Simulation summary

1. Pt8GeSi7 [Pm], sheared by +4.5% between the [100] and [001] axes: DFT-PBE calculated VBM–CBM gap 0.00 eV
2. Cu2Co3Ni3 [R-3m]: EAM (force field) (remark: without LO-TO splitting) top zone-centre optical mode 266 1/cm
3. Ti4GeSi7 [C2], [001] axis strained uniaxially by +3%: rev-vdW-DF2 electronic DOS in a window of about ±0.4 eV centered on the Fermi energy 0.383 states/eV per atom
4. Cu2ZnTiS4 [I-42m]: rev-vdW-DF2 (remark: doubtful) hole effective mass (harmonic mean over directions) 2.380 m_0
5. LiRhCuBi [F-43m], lattice parameters set to LiRhPdBi values: DFT-PBEsol electronic DOS in a window of about ±0.2 eV centered on the Fermi energy 0.617 states/eV per atom, average Fermi velocity 5.006 10⁵ m/s
6. CsRbI8 [Pc], +2% biaxial strain in the (001) plane: PET-MAD-S 1.6 (machine-learned potential) V/N 48.3 Å³ per atom
7. Ba2SrTi3O9 [Pm], +1.2% biaxial strain in the (001) plane: DFT-PBEsol (remark: doubtful) hole effective mass (harmonic mean over directions) 1.174 m_0
8. SrAl2HfO6 [R32]: rVV10 calculated Eg (direct) 3.781 eV
9. Pb2SnSe2Te [P3m1], at p = 1.5 GPa: DFT-PBE a-axis length 4.396 Å, lattice constant c 10.77 Å, density 7.546 g/cm^3, mean distance to the closest neighbouring atom 3.072 Å, mean distance d_avg of the 6 nearest atoms from the Pb site 3.121 Å
10. HfNiSi2 [Pmma], at 3 GPa: DFT-PBE a-axis length 7.143 Å, cell length b 3.546 Å, lattice constant c 4.713 Å, density 8.163 g/cm^3, mean distance to the closest neighbouring atom 2.440 Å, shortest Si–neighbor distance in the first coordination shell 2.308 Å
11. h-ScN, from an initial WZ structure: DFT-PBEsol V/N 13.1 Å³ per atom; vs experimental value: ScN (Fm-3m): volume = 11.39 Å³/atom (diffraction)
12. Ba2Nb2O7 [Cmc21]: SevenNet-l3i5 (machine-learned potential) formation energy per atom -2.82 eV/atom